Q: What does GGA-PBEsol give for NbMoCo2 (Cmmm)?
A: The volume per atom is 13.0 Å³ per atom.

Task: estimate the MACE-MPA-0 (machine-learned potential) result for LaMnCu (Imma) (remark: not the ground state).
Answer: E_f 0.05 eV/atom

Task: estimate the HSE result for Al4PAs2Sb (P3m1) (on the lattice of Ga4PAs2Sb).
Answer: calculated band gap Eg 1.29 eV

Q: What does r²SCAN give for CoNi2Si6 (Immm) (-2% uniaxial strain along [010])?
A: The volume per atom is 12.6 Å³ per atom.

Q: What does rev-vdW-DF2 give for Sn2Ge2SSe3 (Pm) (-1.2% uniaxial strain along [100])?
A: The volume per atom is 24.8 Å³ per atom.

Q: What does GGA-PBE give for Sc2V2GeSi (P4mm) (+2% uniaxial strain along [100], other dimensions held)?
A: The ⟨dNN⟩ is 2.646 angstrom, the d_min(Ge–first shell) is 2.621 angstrom and the maximum distance from Ge to its first-shell neighbors is 2.930 angstrom.

Q: What does rSCAN give for Hf3WC4 (Pm-3m)?
A: The density of states within about 0.2 eV of the Fermi energy is 0.279 states/eV per atom.

Task: estimate the GGA-PBE result for a sheet of HfMoSe2Te2.
Answer: density of states within about 0.2 eV of the Fermi energy 0.676 states/eV per atom and spin polarization near the Fermi level -2.34 %

Q: What does GGA-PBEsol give for CdZn2In2O6 (R3m) (+1.6% biaxial strain in the (11-20) plane, other dimensions held) (remark: doubtful)?
A: The hole conductivity effective mass (directional harmonic mean) is 0.930 m₀ and the strain-induced change in total energy is 5.664 meV/atom.

Q: What does GGA-PBE give for BaBrI (F-43m)?
A: The calculated smallest direct gap is 4.145 eV.
In experiments on BaBrI (Pnma), the optical gap is 5.3 eV (78 K).

Q: What does GGA-PBEsol give for Cd2AsCl (R3m) (-2.4% biaxial strain in the (0001) plane)?
A: The out-of-plane strain normal to (0001) is 2.429 %.

Q: What does r²SCAN+D3(BJ) give for Sn4S3Se5 (Cm) (Cm order with 33% unlike pairs)?
A: The calculated smallest direct gap is 0.919 eV.

Task: estimate the GGA-PBEsol result for ordered Ti0.5Hf0.5Si (Pmmm).
Answer: E_f -0.56 eV/atom

Task: estimate the GGA-PBEsol result for MgCd2ZnO4 (Pm) (+3% uniaxial strain along [001]).
Answer: volume per atom 13.7 Å³ per atom

Q: What does MACE-MPA-0 (machine-learned potential) give for HfMoV2S8 (P2/m) (remark: without LO-TO splitting)?
A: The highest Γ-point phonon frequency is 374 cm-1.

Q: What does PET-OMat-S (machine-learned potential) give for Cd5ZnS5Se (P31m)?
A: The B0 is 53 GPa.

Task: estimate the r²SCAN result for silicon carbide (P-6m2).
Answer: crystallographic density Dx 3.704 g/cm3, ⟨dNN⟩ 2.083 angstrom, a 2.855 angstrom, c-axis length 2.547 angstrom and shortest Si nearest-neighbor distance 2.083 angstrom
In experiments on SiC (phase not stated), the density is 3200 kg/m³ (filament).

Q: What does GGA-PBE give for Al3B2As3Bi2 (R3m) (at 4 GPa)?
A: The a is 3.901 angstrom, the c-axis length is 49.10 angstrom, the crystallographic density Dx is 5.737 g/cm3, the ⟨dNN⟩ is 2.341 angstrom and the average Bi-site bond length (4 nearest neighbors) is 2.507 angstrom.

Task: estimate the PBE+U result for MnPtF4 (I4/mcm).
Answer: net magnetization 0.00 μ_B/atom

Q: What does HSE06@PBE give for LiSbS2 (R-3m)?
A: The calculated band gap Eg is 1.43 eV.

Q: What does WC give for TiTaCu2 (Pmmm) (on the lattice of TiTaAl2)?
A: The density of states within about 0.2 eV of the Fermi energy is 1.084 states/eV per atom and the mean magnitude of the group velocity on the Fermi surface is 3.674 10⁵ m/s.

Q: What does r²SCAN+SOC give for ditungsten carbide (Pnnm)?
A: The density of states within about 0.2 eV of the Fermi energy is 0.469 states/eV per atom and the structural energy difference relative to the Pbcn form is 4.75 meV/atom.

Q: What does PBE+U give for NaCrGa4O8 (Pmna)?
A: The E_f is -2.23 eV/atom.

Task: estimate the GGA-PBE result for SnGe2WO8 (Cmm2).
Answer: density of states within about 0.4 eV of the Fermi energy 0.234 states/eV per atom

Q: What does r²SCAN give for BaZnGeSb2 (P-6m2)?
A: The density of states within about 0.2 eV of the Fermi energy is 0.145 states/eV per atom.

Task: estimate the TPSS result for defect chalcopyrite zinc indium selenide (remark: doubtful: it includes the strain energy of another functional's geometry).
Answer: structural energy difference relative to the Aem2 form -9.990 meV/atom

Task: estimate the GGA-PBEsol result for YAl2BN4 (Pm).
Answer: CBM effective mass 0.34 m₀

Q: What does GGA-PBE give for Al2GaAs3 (I-4m2)?
A: The volume per atom is 23.6 Å³ per atom.

Q: What does PET-OMat-S (machine-learned potential) give for Cs4BiNbI12 (R-3m)?
A: The volume per atom is 50.4 Å³ per atom.

Task: estimate the rev-vdW-DF2 result for CdHgH2F2 (Cmmm).
Answer: E_f -0.69 eV/atom

Q: What does r²SCAN give for ordered Ta0.75Nb0.25Ru (Pmmm) (at 1.5 GPa)?
A: The a is 3.048 angstrom, the b-axis lattice constant is 6.096 angstrom, the c-axis length is 6.791 angstrom, the crystallographic density Dx is 13.68 g/cm3, the ⟨dNN⟩ is 2.708 angstrom and the d_min(Nb–first shell) is 2.821 angstrom.

Q: What does GGA-PBEsol give for CdPtH6 (R-3) (at 6 GPa)?
A: The change in cell volume is -11.63 %.